Computed values

stishovite (SiO2) in P42/mnm was studied in HSE06, where its calculated band-gap energy equals 7.3 eV. As measured, it has an optical gap of 8.75 eV (single crystal, 290 K, optical absorption threshold). Within GW (G0W0@PBEsol), ZnLa2P2Te in P-6m2 is found to have a calculated band-gap energy of 1.9 eV. Within HSE06@PBE, SiS2 in P2_1/c is found to have a calculated band-gap energy of 3.9 eV. ordered In0.75Ga0.25P in P-43m was studied in HSE06@PBE, where its calculated band-gap energy equals 1.6 eV. When In0.75Ga0.25P (P63mc) is measured, the band gap is 1.6 eV (nanostructure, 10 K, photoluminescence assigned to band-to-band emission). Within r2SCAN, IrPt3Si4 in Pm (+2.4% biaxial strain in the (010) plane) is found to have a calculated band-gap energy of 0.0 eV. Within HSE06@PBE, BaPbHf2O6 (barium lead hafnium oxide) in P4/mmm is found to have a calculated band-gap energy of 4.9 eV. Within PBEsol, ordered Hf0.4Ti0.6N in R-3m (biaxial ε∥ = -1%, (0001) plane) is found to have a calculated band-gap energy of 0.0 eV. Within LAK, NbTiS4 (niobium titanium sulfide) in Pmn2_1 is found to have a calculated band-gap energy of 0.0 eV. Within HSE06, a sheet of Zn2SeTe (on the lattice of Sn2SeTe) (remark: doubtful: a control may not isolate what it is meant to, or may not be quite as described) is found to have a calculated band-gap energy of 2.4 eV. CdO in Fm-3m was studied in r2SCAN0, where its calculated band-gap energy equals 1.8 eV. Experiment gives it a band gap of 0.84 eV (rocksalt, 300 K, indirect). Within PBE, NiAg2Al5 in Pmm2 is found to have a calculated band-gap energy of 0.0 eV. Within r2SCAN, MnRuO3 (manganese ruthenium oxide) in R3c (biaxial ε∥ = +2%, (0001) plane) (remark: doubtful) is found to have a calculated band-gap energy of 0.0 eV.